r2SCAN+rVV10 gives Ca3MgO (Pm-3m) an electronic density of states near the Fermi level (within about 0.2 eV) of 0.503 states/eV per atom.

DFT (PBEsol) predicts that Co2FeNi3 (P4/mmm) has a C11 of 433.0 GPa, a C12 of 76.48 GPa, a C13 of 170.7 GPa, a C33 of 345.3 GPa, a C44 of 155.0 GPa and a Hill-averaged Poisson ratio of 0.287.

SG4 gives Cu2ScSi2Ti (P2_1/m) (at the lattice parameters of ZrScCu2Si2) an electronic density of states near the Fermi level (within about 0.4 eV) of 0.551 states/eV per atom.

SevenNet-l3i5 (machine-learned potential) gives AgS8Sc5 (F-43m) (+0.5% equibiaxial strain in (111)) a strain energy per atom of 0.359 meV/atom and a mean in-plane stress σ∥ (positive = tensile) of 0.514 GPa.

mBEEF predicts that CdF4Pb (P4/mmm) has an average electron effective mass of 0.52 m_e.

MACE-MPA-0 (machine-learned potential) gives AlAs8Ga3In4 (P-4m2) (uniaxial strain ∥ [110]: +3%) a mean atomic volume of 26.8 Å³ per atom.

HISS gives CH7N7O4 (Pc) a calculated smallest direct gap of 4.595 eV.

DFT (LDA) gives Cd2HgS2Te (Cm) (at 2 gigapascals) a mean atomic volume of 25.7 Å³ per atom.

PET-OMat-S (machine-learned potential) predicts that GaInO6ScTi (R3) has a C44 of 68.78 GPa, a Hill-averaged Poisson ratio of 0.317, a longitudinal sound velocity vl (polycrystalline) of 6.847 km s⁻¹, a transverse sound velocity vt of the polycrystalline aggregate of 3.546 km s⁻¹ and an elastic Debye temperature θD of 521.3 K.

DFT (PBEsol) gives InAlB2N4 (I-42m) (remark: doubtful) an orientationally averaged effective hole mass (harmonic average) of 0.604 m_e.

r2SCAN+rVV10 predicts that Se2Si (P-3m1) (+0.75% equibiaxial strain in (0001)) has an orientationally averaged effective hole mass (harmonic average) of 0.379 m_e, a strain energy per atom of 1.443 meV/atom and a mean in-plane stress σ∥ (positive = tensile) of 1.473 GPa.

DFT (PBEsol) predicts that Br2Cl4KNiSb (C2) has a ΔEf of -1.01 eV per atom.

vdW-DF-cx predicts that S4SnTe (P-1) (+1% equibiaxial strain in (100)) has a calculated smallest direct gap of 0.914 eV.

DFT (LDA) gives Ag2GeNiSe4 (I-4) (spin-restricted) (remark: doubtful: it includes the strain energy of another functional's geometry) a total energy relative to the FM-initialised calculation of -2.68 meV per Ni atom.

DFT (PBEsol) predicts that Ba2BiHfO6 (R-3) has a ΔEf of -2.68 eV per atom.

DFT (PBEsol) gives Nb2CrMn3Ir6 (C2/m) (remark: doubtful) a net magnetic moment μ of 0.34 μ_B/atom.

hybrid DFT (HSE06) gives CuInMn2Te4 (I-42m) a ρ_calc of 5.267 g/cm³, a nearest-neighbor distance averaged over all atoms of 2.680 Å, a unit cell dimension a of 6.303 Å, a length of lattice vector c of 12.68 Å and a mean distance d_avg of the 4 nearest atoms from the Te site of 2.736 Å.

PBEsol+DMFT gives Rb3NiO2 (P42/mnm) (+1.5% uniaxial strain along [110]) a largest lasting magnetic moment of any d shell in the paramagnetic regime of 1.043 μ_B and a highest instantaneous on-site magnetic moment of the d electrons of 1.198 μ_B.

DFT (r2SCAN) predicts that AuBiNiSbSr (P4/nmm) has an electronic density of states near the Fermi level (within about 0.2 eV) of 0.367 states/eV per atom.

hybrid DFT (HSE06) predicts that CoPt6Sn (P4/mmm) has a calculated electronic band gap of 0.00 eV.

When unstrained SiO2 (P6222) is measured, the volume is 13.23 Å³/atom (diffraction). PET-OMat-S+D3(BJ) (machine-learned potential) gives SiO2 (P6222) (-1.6% uniaxial strain along [0001]) a mean atomic volume of 13.8 Å³ per atom.

DFT (PBEsol) gives Ca3H2Pb (Cmcm) a K0 of 37 GPa.

SCAN+rVV10 predicts that BaCa2Ga2Zn2 (R-3m) has an electronic density of states near the Fermi level (within about 0.2 eV) of 0.436 states/eV per atom.

DFT (PBEsol) predicts that FeIn3Mn2 (P4/mmm) has a ρ_calc of 8.724 g/cm³, a nearest-neighbor distance averaged over all atoms of 2.799 Å, a unit cell dimension a of 2.916 Å, a length of lattice vector c of 22.84 Å and a mean distance d_avg of the 14 nearest atoms from the In site of 2.981 Å.